We ran DFT-r2SCAN on rhombohedral Hf4H3 (R-3m) and found that its cell volume per atom is 13.7 Å^3/atom.

We ran the Wannier-Mott model (on r²SCAN's masses and permittivity) on wurtzite gallium phosphide and found that its exciton radius in the hydrogenic Wannier-Mott model is 43.1 Å and its exciton binding energy in the hydrogenic Wannier model is 0.018 eV.

When orthorhombic erbium monosilicide (ErSi) (Cmcm) is calculated with PBEsol, at 300 K with vibrations, the PBEsol volume at 300 K including vibrational effects is 20.51 Å^3/atom. Experimentally, it has a volume of 20.49 Å³/atom (diffraction).

We ran DFT-r2SCAN on triclinic Ca7Mg5Te4O24 (P1) and found that its magnetization M is 0.00 μB per atom.